delta1-molybdenum mononitride by LDA -> volume per atom 9.7 A^3/atom [experiment: MoN (P63mc): volume = 10.01 Å³/atom (diffraction)]
delafossite copper(I) aluminate (R-3m, No. 166) by PBEsol -> volume per atom 9.9 A^3/atom [experiment: volume = 10.04 Å³/atom (diffraction)]
Ir<sub>4</sub>CoPtNi<sub>2</sub> intermetallic (P-4m2, No. 115), 1 + 1 superlattice by r²SCAN -> volume per atom 13.0 A^3/atom
BaLiAgGa intermetallic (P2/m, No. 10), 1 + 1 superlattice by r²SCAN -> volume per atom 26.4 A^3/atom
delafossite copper scandium oxide (R-3m, No. 166) by MACE-MPA-0+D3(BJ) (machine-learned potential) -> volume per atom 12.8 A^3/atom [experiment: volume = 12.75 Å³/atom (diffraction)]
TaTiSi2 (Pmc21), 2 + 2 superlattice by PBEsol -> volume per atom 14.7 A^3/atom
IrCo<sub>3</sub> intermetallic (Imm2, No. 44) by SevenNet-0 (machine-learned potential) -> volume per atom 11.6 A^3/atom
WPt<sub>2</sub>Co intermetallic (Cmcm, No. 63) by PBEsol -> volume per atom 13.8 A^3/atom
Ba2Au2GaSn (P21/c), 2 + 2 superlattice by HISS -> volume per atom 27.5 A^3/atom
As1 Ca1 H1 Mn1 (P4/nmm, No. 129) by SevenNet-l3i5 (machine-learned potential) -> volume per atom 16.9 A^3/atom
wurtzite magnesium monosulfide by PET-OMat-S (machine-learned potential) -> volume per atom 23.1 A^3/atom [experiment: MgS (Fm-3m): volume = 17.61 Å³/atom (diffraction)]
scandium indium aluminum antimonide ScInAl<sub>2</sub>Sb<sub>4</sub> (P3m1, No. 156), 1 + 1 superlattice by SevenNet-0 (machine-learned potential) -> volume per atom 29.5 A^3/atom
V<sub>3</sub>Mo<sub>3</sub>RhGa intermetallic (R3, No. 146), 1 + 1 superlattice by r²SCAN -> volume per atom 14.3 A^3/atom
scandium gallium nitride ScGaN<sub>2</sub> (Pmc2<sub>1</sub>, No. 26) by PBEsol -> volume per atom 12.7 A^3/atom
hafnium titanium sulfide HfTiS<sub>4</sub> (P-3m1, No. 164), 2 + 2 superlattice by r2SCAN+D3(BJ) -> volume per atom 20.7 A^3/atom
Au2 Cu1 Ni2 Pd1 Sn4 (P3m1, No. 156), 1 + 1 superlattice by r²SCAN -> volume per atom 18.0 A^3/atom
zirconium nickel gold silicide ZrNiAuSi<sub>2</sub> (I-4m2, No. 119) by HSE06 -> volume per atom 15.2 A^3/atom
praseodymium iron germanide PrFeGe<sub>2</sub> (Cmcm, No. 63) by PET-OMat-S (machine-learned potential) -> volume per atom 19.3 A^3/atom
barium zirconium titanium oxide Ba<sub>2</sub>ZrTiO<sub>6</sub> (Cmcm, No. 63), 2 + 2 superlattice by PBEsol -> volume per atom 13.5 A^3/atom
F2 Mg1 P2 Sr2 Zn1 (P-4m2, No. 115), 1 + 1 superlattice by HSE06 -> volume per atom 19.1 A^3/atom
C3 Hf4 S1 (Cmmm, No. 65) by SevenNet-0 (machine-learned potential) -> volume per atom 13.6 A^3/atom
Mo<sub>4</sub>Co<sub>2</sub>CuNi intermetallic (Pmm2, No. 25), 1 + 1 superlattice by PET-OMat-S (machine-learned potential) -> volume per atom 13.2 A^3/atom
B4 Mo1 Nb1 Re1 V1 (Cm, No. 8), 1 + 1 superlattice by PBEsol -> volume per atom 10.0 A^3/atom
YPt2Pb (P63/mmc) by PET-OMat-S (machine-learned potential) -> volume per atom 21.5 A^3/atom
Co2 Ge3 La2 Si3 (Pmm2, No. 25), 1 + 1 superlattice by PET-OMat-S (machine-learned potential) -> volume per atom 17.9 A^3/atom
Sr<sub>2</sub>Al<sub>2</sub>Sn<sub>3</sub> intermetallic (C2/m, No. 12) by r²SCAN -> volume per atom 27.8 A^3/atom
tetragonal barium molybdate(VI) by PET-OMat-S (machine-learned potential) -> volume per atom 17.4 A^3/atom [experiment: volume = 16.67 Å³/atom (298 K, diffraction)]
cesium scandium cadmium sulfide CsScCdS<sub>3</sub> (Cmcm, No. 63) by PBEsol -> volume per atom 25.8 A^3/atom
AuAlZn intermetallic (P4/nmm, No. 129), 1 + 1 superlattice by optPBE-vdW -> volume per atom 19.0 A^3/atom
B3 C2 Gd2 (Cmmm, No. 65) by SevenNet-0 (machine-learned potential) -> volume per atom 12.5 A^3/atom
Hf<sub>3</sub>Zr<sub>3</sub>Pt<sub>4</sub>Ni<sub>2</sub> intermetallic (P-1, No. 2), 2 + 2 superlattice by r2SCAN+rVV10 -> volume per atom 17.9 A^3/atom
NbMoN (P4/nmm) by PET-OMat-S (machine-learned potential) -> volume per atom 12.7 A^3/atom